Simulation summary

With PBEsol, we obtain for BeTe (beryllium telluride) (#216) (+1% uniaxial strain along [111]) a unit-cell parameter a of 5.620 Å, a density of 5.113 g cm⁻³, a ⟨d<sub>NN</sub>⟩ of 2.430 Å, a shortest Te–neighbor distance in the first coordination shell of 2.430 Å, a longest Te–X distance (X = first-shell neighbor) of 2.443 Å and a mean lateral strain ε<sub>lat</sub> of -0.169 %. Experiment gives unstrained BeTe (F-43m) a density of 5.09 g/cm³. Experiment gives unstrained BeTe (zincblende, F-43m) a = 5.63 Å.
With PBEsol, we obtain for rock-salt potassium iodide (at 1 GPa) a unit-cell parameter a of 6.855 Å, a density of 3.423 g cm⁻³, a ⟨d<sub>NN</sub>⟩ of 3.427 Å, a shortest K–neighbor distance in the first coordination shell of 3.427 Å, a longest K–X distance (X = first-shell neighbor) of 3.427 Å and a ΔV/V<sub>0</sub> of -6.693 %. Measurements on KI (Fm-3m) at ambient pressure find a = 7.07 Å (298 K) and a density of 3.1 g/cm³ (initial density of shock specimen).
Calculations on TaIrCo<sub>2</sub> (#123) with PBEsol yield a unit-cell parameter a of 3.721 Å, a c-axis length of 3.666 Å, a density of 16.06 g cm⁻³ and a ⟨d<sub>NN</sub>⟩ of 2.612 Å.
Calculations on ScGaN<sub>2</sub> (#156) (-2% biaxial strain in the (0001) plane) with PBEsol yield a unit-cell parameter a of 3.291 Å, a c-axis length of 5.342 Å, a density of 4.729 g cm⁻³, a ⟨d<sub>NN</sub>⟩ of 1.974 Å, a shortest Ga–neighbor distance in the first coordination shell of 1.945 Å and a longest Ga–X distance (X = first-shell neighbor) of 1.989 Å.
Calculations on SrZn2P2 (P-3m1) with PBEsol yield a unit-cell parameter a of 4.048 Å, a c-axis length of 7.021 Å, a density of 4.672 g cm⁻³ and a ⟨d<sub>NN</sub>⟩ of 2.551 Å. In the lab, SrZn2P2 (P-3m1) shows a = 4.1 Å (powder, Guinier X-ray diffraction).
With PBEsol, we obtain for rock-salt calcium sulfide (-0.8% biaxial strain in the (111) plane) a unit-cell parameter a of 5.622 Å, a density of 2.697 g cm⁻³, a ⟨d<sub>NN</sub>⟩ of 2.811 Å, a shortest Ca–neighbor distance in the first coordination shell of 2.811 Å, a longest Ca–X distance (X = first-shell neighbor) of 2.811 Å and an out-of-plane strain normal to (111) of 0.590 %. When unstrained CaS (cF8, Fm-3m) is measured, a = 5.68 Å. When unstrained CaS (oldhamite, Fm-3m) is measured, the density is 2.58 g/cm³ (specific gravity).
With PBEsol, we obtain for A-type lanthanum oxide (at 2.5 GPa) a unit-cell parameter a of 3.891 Å, a c-axis length of 5.955 Å, a density of 6.929 g cm⁻³, a ⟨d<sub>NN</sub>⟩ of 2.406 Å, a shortest La–neighbor distance in the first coordination shell of 2.339 Å and a longest La–X distance (X = first-shell neighbor) of 2.674 Å. In experiments on La2O3 (P-3m1) at ambient pressure, the density is 6.51 g/cm³ (theoretical full density). In experiments on La2O3 (hexagonal, P-3m1) at ambient pressure, a = 3.937, c = 6.13 Å.
Calculations on half-Heusler MgPdSb (F-43m) with PBEsol yield a unit-cell parameter a of 6.266 Å, a density of 6.816 g cm⁻³, a ⟨d<sub>NN</sub>⟩ of 2.713 Å and a mean Pd–neighbor distance (8 nearest neighbors) of 2.713 Å. In the lab, it shows a = 6.284 Å (polycrystal, powder XRD).
Calculations on zinc-blende aluminum phosphide (at 6 GPa) with PBEsol yield a unit-cell parameter a of 5.358 Å, a density of 2.503 g cm⁻³, a ⟨d<sub>NN</sub>⟩ of 2.320 Å, a shortest Al–neighbor distance in the first coordination shell of 2.320 Å, a longest Al–X distance (X = first-shell neighbor) of 2.320 Å and a ΔV/V<sub>0</sub> of -5.913 %. In experiments on AlP (cubic, F-43m) at ambient pressure, the density is 2.4 g/cm³ (300 K). In experiments on AlP (zinc blende, F-43m) at ambient pressure, a = 5.42 Å.
Calculations on tetragonal hafnium dihydride (+0.8% biaxial strain in the (001) plane) with PBEsol yield a unit-cell parameter a of 3.494 Å, a c-axis length of 4.187 Å, a density of 11.73 g cm⁻³, a ⟨d<sub>NN</sub>⟩ of 2.037 Å, a shortest H–neighbor distance in the first coordination shell of 2.037 Å and a longest H–X distance (X = first-shell neighbor) of 2.093 Å. As measured, unstrained HfH2 (I4/mmm) has a = 3.478, c = 4.361 Å (diffraction). As measured, unstrained HfH2 (tetragonal, I4/mmm) has a density of 11.4 g/cm³ (298 K).
With PBEsol, we obtain for NaCl-type hafnium carbide a unit-cell parameter a of 4.605 Å, a density of 12.96 g cm⁻³, a ⟨d<sub>NN</sub>⟩ of 2.303 Å and a mean C–neighbor distance (6 nearest neighbors) of 2.303 Å. In the lab, HfC (Fm-3m) shows a = 4.638 Å and a density of 12.76 g/cm³ (fcc).
With PBEsol, we obtain for delafossite copper gallium oxide a unit-cell parameter a of 2.974 Å, a c-axis length of 17.14 Å, a density of 6.271 g cm⁻³, a ⟨d<sub>NN</sub>⟩ of 1.882 Å and a mean Ga–neighbor distance (6 nearest neighbors) of 1.993 Å. Experiment gives it a = 2.98 Å (delafossite) and a density of 6.034 g/cm³ (X-ray).
Calculations on B<sub>2</sub>NP (#156) (at 4.5 GPa) with r2SCAN yield a unit-cell parameter a of 2.870 Å, a c-axis length of 4.832 Å, a density of 3.209 g cm⁻³, a ⟨d<sub>NN</sub>⟩ of 1.687 Å, a shortest N–neighbor distance in the first coordination shell of 1.592 Å and a longest N–X distance (X = first-shell neighbor) of 1.728 Å.
Calculations on Si<sub>2</sub>GeSn (#115) (-2% biaxial strain in the (001) plane) with PBEsol yield a unit-cell parameter a of 3.993 Å, a c-axis length of 5.883 Å, a density of 4.381 g cm⁻³, a ⟨d<sub>NN</sub>⟩ of 2.448 Å, a shortest Ge–neighbor distance in the first coordination shell of 2.415 Å and a longest Ge–X distance (X = first-shell neighbor) of 2.415 Å.
With r2SCAN, we obtain for cristobalite-type boron arsenate (at 3 GPa) a unit-cell parameter a of 4.387 Å, a c-axis length of 6.811 Å, a density of 3.793 g cm⁻³, a ⟨d<sub>NN</sub>⟩ of 1.504 Å, a shortest B–neighbor distance in the first coordination shell of 1.466 Å and a longest B–X distance (X = first-shell neighbor) of 1.466 Å. In the lab, BAsO4 (H0_7, I-4) at ambient pressure shows a = 4.468, c = 6.81 Å. In the lab, BAsO4 (I-4) at ambient pressure shows a density of 3.64 g/cm³.
With PBEsol, we obtain for CuAu-ordered GaAlAs2 (P-4m2) (+0.8% uniaxial strain along [001]) a unit-cell parameter a of 4.001 Å, a c-axis length of 5.705 Å, a density of 4.483 g cm⁻³, a ⟨d<sub>NN</sub>⟩ of 2.456 Å, a shortest As–neighbor distance in the first coordination shell of 2.456 Å and a longest As–X distance (X = first-shell neighbor) of 2.458 Å.
Calculations on B<sub>2</sub>AsSb (#115) (-2.25% biaxial strain in the (001) plane) with PBEsol yield a unit-cell parameter a of 3.455 Å, a c-axis length of 5.086 Å, a density of 5.969 g cm⁻³, a ⟨d<sub>NN</sub>⟩ of 2.116 Å, a shortest Sb–neighbor distance in the first coordination shell of 2.210 Å and a longest Sb–X distance (X = first-shell neighbor) of 2.210 Å.
With PBEsol, we obtain for Al (Fm-3m) (+1.6% biaxial strain in the (111) plane) a unit-cell parameter a of 4.041 Å, a density of 2.716 g cm⁻³, a ⟨d<sub>NN</sub>⟩ of 2.831 Å, a shortest Al–neighbor distance in the first coordination shell of 2.831 Å, a longest Al–X distance (X = first-shell neighbor) of 2.884 Å and an out-of-plane strain normal to (111) of -1.207 %. In the lab, unstrained Al (Fm-3m) shows a = 4.049 Å (298 K). In the lab, unstrained Al (face-centered cubic, Fm-3m) shows a density of 2.6989 g/cm³.
With PBEsol, we obtain for InBPSb (#160) a unit-cell parameter a of 3.899 Å, a c-axis length of 19.57 Å, a density of 5.381 g cm⁻³, a ⟨d<sub>NN</sub>⟩ of 2.187 Å, a shortest P–neighbor distance in the first coordination shell of 1.950 Å and a longest P–X distance (X = first-shell neighbor) of 1.950 Å.
Calculations on defect chalcopyrite CdGa2S4 (I-4) (at 3 GPa) with PBEsol yield a unit-cell parameter a of 5.389 Å, a c-axis length of 10.02 Å, a density of 4.339 g cm⁻³, a ⟨d<sub>NN</sub>⟩ of 2.296 Å, a shortest Ga–neighbor distance in the first coordination shell of 2.263 Å and a longest Ga–X distance (X = first-shell neighbor) of 2.271 Å. In experiments on CdGa2S4 (defect chalcopyrite, I-4) at ambient pressure, the density is 4.03 g/cm³. In experiments on CdGa2S4 (thiogallate, I-4) at ambient pressure, a = 5.577, c = 10.08 Å.
Calculations on LiAg<sub>2</sub>Al (#225) with PBEsol yield a unit-cell parameter a of 6.235 Å, a density of 6.843 g cm⁻³ and a ⟨d<sub>NN</sub>⟩ of 2.700 Å. Measurements on LiAg2Al (Fm-3m) find a = 6.316 Å (diffraction).
Calculations on Pd<sub>2</sub>CuIn (#156) with PBEsol yield a unit-cell parameter a of 2.902 Å, a c-axis length of 8.495 Å, a density of 10.49 g cm⁻³ and a ⟨d<sub>NN</sub>⟩ of 2.657 Å.
With PBEsol, we obtain for B2 MgAg a unit-cell parameter a of 3.282 Å, a density of 6.208 g cm⁻³ and a ⟨d<sub>NN</sub>⟩ of 2.842 Å. As measured, MgAg (Pm-3m) has a = 3.287 Å (CsCl type (B2)) and a density of 6.111 g/cm³ (beta', single crystal, 77 K).
Calculations on wurtzite cadmium sulfide (#186) (at 4 GPa) with PBEsol yield a unit-cell parameter a of 4.051 Å, a c-axis length of 6.599 Å, a density of 5.118 g cm⁻³, a ⟨d<sub>NN</sub>⟩ of 2.477 Å, a shortest S–neighbor distance in the first coordination shell of 2.477 Å and a longest S–X distance (X = first-shell neighbor) of 2.482 Å. Measurements on CdS (P63mc) at ambient pressure find a = 4.14 Å and a density of 4.84 g/cm³ (300 K).
Calculations on GaAl<sub>2</sub>NP<sub>2</sub> (#156) with r2SCAN yield a unit-cell parameter a of 3.606 Å, a c-axis length of 9.008 Å, a density of 3.267 g cm⁻³, a ⟨d<sub>NN</sub>⟩ of 2.154 Å, a shortest P–neighbor distance in the first coordination shell of 2.277 Å and a longest P–X distance (X = first-shell neighbor) of 2.354 Å.
With PBEsol, we obtain for scheelite-type calcium molybdate a unit-cell parameter a of 5.210 Å, a c-axis length of 11.31 Å, a density of 4.329 g cm⁻³, a ⟨d<sub>NN</sub>⟩ of 1.887 Å and a mean Mo–neighbor distance (4 nearest neighbors) of 1.780 Å. Measurements on CaMoO4 (I41/a) find a = 5.227, c = 11.449 Å (scheelite, tetragonal, powder XRD) and a density of 4.23 g/cm³ (powellite, specific gravity of mineral).
With PBEsol, we obtain for ScAg<sub>4</sub> (#87) a unit-cell parameter a of 6.524 Å, a c-axis length of 4.035 Å, a density of 9.212 g cm⁻³ and a ⟨d<sub>NN</sub>⟩ of 2.881 Å. When ScAg4 (I4/m) is measured, a = 6.574, c = 4.069 Å (diffraction).
With PBEsol, we obtain for perovskite potassium tantalate (at 20 GPa) a unit-cell parameter a of 3.883 Å, a density of 7.603 g cm⁻³, a ⟨d<sub>NN</sub>⟩ of 2.102 Å, a shortest Ta–neighbor distance in the first coordination shell of 1.941 Å, a longest Ta–X distance (X = first-shell neighbor) of 1.941 Å and a ΔV/V<sub>0</sub> of -7.849 %. When KTaO3 (cubic, Pm-3m) at ambient pressure is measured, the density is 7.015 g/cm³ (single crystal). When KTaO3 (perovskite, cubic, Pm-3m) at ambient pressure is measured, a = 3.989 Å (298 K).
Calculations on zinc-blende ZnSe (#216) with PBEsol yield a unit-cell parameter a of 5.638 Å, a density of 5.350 g cm⁻³, a ⟨d<sub>NN</sub>⟩ of 2.441 Å, a shortest Zn–neighbor distance in the first coordination shell of 2.441 Å and a longest Zn–X distance (X = first-shell neighbor) of 2.441 Å. As measured, it has a = 5.668 Å (sphalerite, 298 K) and a density of 5.264 g/cm³ (sphalerite).
Calculations on rock-salt yttrium monosulfide (#225) (at 1 GPa) with PBEsol yield a unit-cell parameter a of 5.441 Å, a density of 4.989 g cm⁻³, a ⟨d<sub>NN</sub>⟩ of 2.720 Å, a shortest S–neighbor distance in the first coordination shell of 2.720 Å, a longest S–X distance (X = first-shell neighbor) of 2.720 Å and a ΔV/V<sub>0</sub> of -0.932 %. Experimentally, YS (NaCl type, Fm-3m) has a = 5.47 Å (at 1:1 composition, vacancies on both sublattices). Experimentally, YS (cubic, Fm-3m) at ambient pressure has a density of 4.92 g/cm³.
With PBEsol, we obtain for rhombohedral ZrNbMoC2 (No. 160) a unit-cell parameter a of 3.176 Å, a c-axis length of 22.24 Å, a density of 7.796 g cm⁻³ and a ⟨d<sub>NN</sub>⟩ of 2.179 Å.
Calculations on rock-salt zirconium nitride (at 2.5 GPa) with PBEsol yield a unit-cell parameter a of 4.539 Å, a density of 7.476 g cm⁻³, a ⟨d<sub>NN</sub>⟩ of 2.269 Å, a shortest Zr–neighbor distance in the first coordination shell of 2.269 Å, a longest Zr–X distance (X = first-shell neighbor) of 2.269 Å and a ΔV/V<sub>0</sub> of -0.907 %. Experimentally, ZrN (cubic, Fm-3m) at ambient pressure has a density of 7.09 g/cm³ (298 K). Experimentally, ZrN (fcc metal lattice, Fm-3m) at ambient pressure has a = 4.585 Å (298 K).